Computed values

RhTe (space group P63mc) | PET-OMAD-S (machine-learned potential) | B0: 75 GPa
AgSe (space group C2/c) | PW91 (remark: doubtful: it relaxed to a cell whose proportions differ from the given one's by over 8%) | DOS within ~0.4 eV of EF: 0.396 states/eV per atom
Pd2NiCd (space group Pmm2), spins alternating (001) planes | LDA | calculated band-gap energy: 0.00 eV
Ir2Au2Ga3Si3 (space group Pm), on the lattice of Ir2Au2Ga3Al3 | r2SCAN | calculated band-gap energy: 0.00 eV
ordered Ge0.25Si0.75O2 (space group Cmmm) | RPBE | lowest zone-centre optic mode frequency (negative when imaginary): 180.3 cm^-1
Co (space group Fm-3m) | PET-OMat-S (machine-learned potential) | B0: 169 GPa; vs observed: bulk modulus 182 GPa (300 K)
wurtzite GaN (space group P63mc), +0.5% uniaxial strain along [11-20] | Stillinger-Weber (force field) | elastic strain energy: 0.251 meV/atom | σ (uniaxial, tension positive): 1.408 GPa
ordered Cd0.5Zn0.5Se (space group P3m1) | PBEsol | elastic stiffness constant C33: 105.8 GPa | elastic stiffness constant C44: 16.78 GPa
SnSiO4 (space group P2) | AM05 (remark: doubtful: it includes the strain energy of another functional's geometry) | ΔHf: -1.87 eV/atom
lonsdaleite Si | GW (G₀W₀@LDA) | calculated band-gap energy: 1.05 eV; vs observed: optical gap 1.2 eV (4H, single crystal)
La4CuAlO8 (space group C2/m), +1.2% biaxial strain in the (010) plane | MACE-MPA-0 (machine-learned potential) | volume per atom: 14.1 A^3/atom
ordered W0.25Mo0.75S2 (space group P-6m2) | PBE+D3(BJ) | volume per atom: 17.3 A^3/atom